Computed values

TiMgO3 [C2/m, no. 12] (+1.5% biaxial strain in the (001) plane) was studied in PBEsol, where its lowest optical phonon at the zone centre (negative if imaginary) equals 110.8 cm⁻¹.

Ga2Ag2SSe3 [P3m1, no. 156] was studied in PBE+D3(BJ), where its formation energy equals -0.08 eV/atom.

W2ZnCuO8 [P2, no. 3] was studied in PBEsol, where its volume equals 10.8 Å³/atom.

PdCo3 [Imm2, no. 44] (-3% uniaxial strain along [100]) was studied in LDA, where its density of states within about 0.2 eV of the Fermi level equals 0.909 states/eV per atom, its mean Fermi velocity equals 3.333 10⁵ m/s, its spin polarisation near the Fermi level equals -68.12 % and its largest spin moment on one atom equals 1.724 μB.

Within MACE-MPA-0 (machine-learned potential), Sn3Pb4Se7 [R3m, no. 160] is found to have an elastic Debye temperature of 185.3 K.

Within PBEsol0, ordered CdS0.5Se0.5 [P63mc, no. 186] (on the lattice of Hg2SSe) is found to have a calculated band gap of 1.97 eV.

NiCoGeSi [P21, no. 4] (+1.6% biaxial strain in the (001) plane) was studied in WC, where its volume equals 11.8 Å³/atom.

Within PBEsol, NbTa2N3 [P-3m1, no. 164] is found to have a density of states within about 0.4 eV of the Fermi level of 0.269 states/eV per atom and an energy relative to the P63/mmc order of 0.084 meV/atom.

Measurements on unstrained GaAs (F-43m) find a volume of 22.59 Å³/atom (diffraction). Within MACE-MPA-0 (machine-learned potential), zinc-blende GaAs [F-43m] (+1.5% uniaxial strain along [110]) is found to have a volume of 23.8 Å³/atom.

An ultrathin sheet of ZrI2 was studied in HSE06@PBE, where its calculated band gap equals 0.85 eV.

HfSrN2 [P4/nmm, no. 129] (at 20 GPa) was studied in PBEsol, where its hole mass (harmonic mean over directions) equals 0.442 m_e.

Within PBEsol, NiHfSi4 [P2/c, no. 13] (at 3 GPa) is found to have a density of states within about 0.4 eV of the Fermi level of 0.314 states/eV per atom.